orthorhombic Al1 Ni4 [Imma] by r2SCAN meta-GGA → magnetic moment per atom 0.26 Bohr magnetons per atom
monoclinic ordered GeS<sub>0.25</sub>Se<sub>0.75</sub> [P2<sub>1</sub>], Cl dopant on a S site (Cl<sub>S</sub>), on 1 of 4 sublattice sites by r2SCAN+rVV10 → unit cell dimension a 7.457 Å, lattice parameter b 4.529 Å, lattice parameter c 11.48 Å, mean dopant-site bond length (CN = 3) 2.784 Å, volume change per atom -0.523 %
trigonal Co3 Mo1 Si5(11-20) slab [P3m1], thickness t = 5.7 Å by r2SCAN+rVV10 → calculated VBM–CBM gap 0.00 eV
tetragonal Cr1 Ir5 [P4/mmm] by PBEsol+DMFT → largest screened d-shell local moment in the paramagnetic phase 0.453 μ_B, largest instantaneous d-shell moment m<sub>inst</sub> 2.079 μ_B, mass enhancement factor 1.131
Sr2AuAl7 [P4mm], neutral Al vacancy (site 4 of 5), 40-atom cell by DFT (PBEsol) → electronic density of states near the Fermi level (within about 0.4 eV) 0.346 states/eV per atom
TiTa2Nb2 [C2/m], (100) surface, 6.7 Å film by SG4 (remark: doubtful: it includes the strain energy of another functional's geometry) → E<sub>surf</sub> 2.99 J m-2
n = 2 Ruddlesden–Popper Sr<sub>3</sub>Ti<sub>2</sub>O<sub>7</sub>, Sc dopant on a Ti site (Sc<sub>Ti</sub>), on 1 of 8 sublattice sites by DFT (PBEsol) (remark: doubtful: the moment doesn't fit the electron count, so bands are partly filled on this k-mesh) → calculated largest energy gap near the Fermi level 1.930 eV, calculated energy gap between occupied and unoccupied states 0.000 eV [experiment: undoped Sr3Ti2O7 (I4/mmm): optical gap 3.22 eV (taken as an indirect gap, at an unstated temperature, by photocurrent spectroscopy)]
orthorhombic Ag1 Cu4 Ni3 [Pmm2] by r2SCAN meta-GGA → E<sub>form</sub> 0.12 eV/atom
InTe [I4/mcm], (101) surface, 8.1 Å film by DFT (PBEsol) → E<sub>surf</sub> 0.43 J m-2
anti-rutile Ti<sub>2</sub>N, Ta dopant on a Ti site (Ta<sub>Ti</sub>), on 1 of 16 sublattice sites by DFT (PBEsol) → electronic density of states near the Fermi level (within about 0.4 eV) 0.490 states/eV per atom
monoclinic Mn1 Ni2 S6 [C2/m], ultrathin sheet, 2-layer by DFT-LDA → E<sub>vac</sub> − E<sub>F</sub> 5.89 eV
cubic Li1 Nb3 O12 Sr4 [Im-3m] by mBEEF (remark: doubtful) → harmonic average of the effective mass of holes over crystal directions 1.368 m_0
rhombohedral ordered Hf<sub>0.25</sub>Zr<sub>0.25</sub>Ti<sub>0.5</sub>N(11-20) slab [R-3m], thickness t = 6.2 Å by r2SCAN meta-GGA → E<sub>surf</sub> 2.92 J m-2
Ni3O4 [Cmmm], neutral Ni vacancy (site 2 of 2), 28-atom cell by r2SCAN meta-GGA → electronic density of states near the Fermi level (within about 0.4 eV) 0.250 states/eV per atom, spin polarization near E<sub>F</sub> 73.80 %, total spin magnetic moment of the cell 12 μ_B, largest atomic spin magnetic moment 1.548 μ_B
orthorhombic Cd6 S1 Se5 [Cmmm], neutral Cd-site vacancy (V<sub>Cd</sub>) (site 4 of 4), 24-atom supercell, referenced to the pure elements by PET-MAD-S 1.6 (machine-learned potential) → E<sub>form</sub> 2.40 eV
monoclinic ordered FrBr<sub>0.4</sub>I<sub>0.6</sub> [C2/m] by HSE06 hybrid DFT → unit cell dimension a 18.21 Å, lattice parameter b 5.499 Å, lattice parameter c 13.48 Å, ρ<sub>calc</sub> 4.684 g/cm3, mean nearest-neighbor separation 3.835 Å, conventional unit-cell parameter β 119.6 °
rhombohedral Ca1 O3 Zr1(11-20) slab [R3c], thickness t = 8.4 Å by HSEsol → VBM depth below vacuum 6.96 eV
monoclinic Bi1 Br1 O2 Sr1(0 1 0) slab [P2<sub>1</sub>/m], thickness t = 6.4 Å by HSE06 hybrid DFT → mean nearest-neighbor separation 2.340 Å, shortest interatomic distance 2.031 Å
monoclinic Sn4 Ti6 Zr1 [C2/m], Sb dopant on a Sn site (Sb<sub>Sn</sub>) (12-fold site), on 1 of 12 sublattice sites by r2SCAN meta-GGA → unit cell dimension a 9.871 Å, lattice parameter b 5.702 Å, lattice parameter c 8.200 Å, mean dopant-site bond length (CN = 12) 3.093 Å, volume change per atom -0.100 %
LuZnSn2 [P4/nmm], (100) surface, 4.3 Å film by vdW-DF2 (remark: doubtful) → electronic density of states near the Fermi level (within about 0.2 eV) 0.577 states/eV per atom
rhombohedral Ga2 Se6 Zn3 [R3], Li dopant on a Zn site (Li<sub>Zn</sub>), on 1 of 9 sublattice sites by WC → calculated largest energy gap near the Fermi level 1.231 eV, calculated energy gap between occupied and unoccupied states 0.000 eV
rhombohedral ordered In<sub>1.5</sub>Al<sub>0.5</sub>O<sub>3</sub> [R-3], Zn dopant on an Al site (Zn<sub>Al</sub>) (site 1 of 2), on 1 of 4 sublattice sites by r2SCAN meta-GGA → unit cell dimension a 8.900 Å, lattice parameter c 10.53 Å, mean dopant-site bond length (CN = 6) 2.030 Å, volume change per atom 1.399 %
anticotunnite Li<sub>2</sub>O, Pd dopant on a Li site (Pd<sub>Li</sub>) (3-fold site), with 6.25% palladium by HSE06 hybrid DFT → calculated energy gap between occupied and unoccupied states 2.834 eV, total spin magnetic moment of the cell 1 μ_B, largest atomic spin magnetic moment 0.685 μ_B
tetragonal Co1 Hf2 Ni1 [P4/mmm], Ti dopant on a Hf site (Ti<sub>Hf</sub>), on 1 of 16 sublattice sites by MACE-MPA-0 (machine-learned potential) → substitution energy E<sub>sub</sub> 0.19 eV
tetragonal Ag2 Ba1 Sn2 [I4/mmm], La dopant on a Ba site (La<sub>Ba</sub>), on 1 of 5 sublattice sites by DFT (PBEsol) → electronic density of states near the Fermi level (within about 0.4 eV) 0.375 states/eV per atom
Ni7GaP2 [I4/mmm], (100) surface, 5.4 Å film by DFT (PBEsol) → electronic density of states near the Fermi level (within about 0.2 eV) 0.616 states/eV per atom
LaZnAl [C2/m], (110) surface, 7.9 Å film by PET-OMat-S (machine-learned potential) → E<sub>surf</sub> 1.19 J m-2
NbRh [P2/m], (001) surface, 18.0 Å film by DFT (PBEsol) → mean nearest-neighbor separation 2.689 Å, slab thickness d between the centres of the outermost atoms 15.66 Å, shortest interatomic distance 2.632 Å
monoclinic Ba1 O3 Sn2(1 1 0) slab [C2/c], thickness t = 5.0 Å by r2SCAN+D3(BJ) → E<sub>surf</sub> 0.35 J m-2
Ca10N4Se3S [P1] by HSE06 hybrid DFT → enthalpy of mixing ΔH<sub>mix</sub> from the C2/m end members Ca<sub>5</sub>N<sub>2</sub>Se<sub>2</sub> and Ca<sub>5</sub>N<sub>2</sub>S<sub>2</sub> 1.278 meV atom⁻¹
orthorhombic Ba1 In5 Ir2(1 0 0) slab [Immm], thickness t = 10.9 Å by BEEF-vdW → E<sub>vac</sub> − E<sub>F</sub> 3.99 eV
orthorhombic Co1 Ge1 Zr1(0 1 0) slab [Pnma], thickness t = 9.7 Å by HSE06 hybrid DFT (remark: doubtful: it includes the strain energy of another functional's geometry) → E<sub>surf</sub> 2.36 J m-2